Calculated properties

Task: estimate the GGA-PBE result for GaAlSb<sub>2</sub> [Cm] (-0.8% uniaxial strain along [001]).
Answer: calculated direct gap E<sub>g</sub>,dir 0.357 eV

Q: What does GGA-PBEsol give for InAlN<sub>2</sub> [I-42d] (+2.4% biaxial strain in the (001) plane)?
A: The calculated direct gap E<sub>g</sub>,dir is 1.183 eV.
When Al0.5In0.5N (alloy, wurtzite, P63mc) is measured, the optical gap is 2.56 eV (film, sputtered on sapphire, degenerate n-type 10^20-10^21 cm-3, Burstein-Moss shifted).

Task: estimate the GW (G₀W₀@PBEsol) result for zincblende ZnTe (-1.2% biaxial strain in the (001) plane).
Answer: calculated direct gap E<sub>g</sub>,dir 1.933 eV
Experimentally, unstrained ZnTe (F-43m) has a band gap of 2.26 eV.

Task: estimate the HSE06@PBE result for calcite LuBO<sub>3</sub> (+1% biaxial strain in the (0001) plane).
Answer: calculated direct gap E<sub>g</sub>,dir 7.348 eV

Task: estimate the GGA-PBE result for BPO<sub>4</sub> [I-4] (at 15 GPa).
Answer: calculated direct gap E<sub>g</sub>,dir 8.596 eV

Q: What does GFN1-xTB (tight binding) give for GeSi<sub>2</sub>N<sub>4</sub> [Pm]?
A: The calculated direct gap E<sub>g</sub>,dir is 4.173 eV.

Task: estimate the GGA-PBE result for GaAl<sub>3</sub>PAs<sub>3</sub> [Cm] (+1.6% uniaxial strain along [010], other dimensions held).
Answer: calculated direct gap E<sub>g</sub>,dir 1.254 eV

Task: estimate the HSE06@PBE result for Al<sub>3</sub>InP<sub>4</sub> [P-43m] (+1% biaxial strain in the (001) plane).
Answer: calculated direct gap E<sub>g</sub>,dir 2.297 eV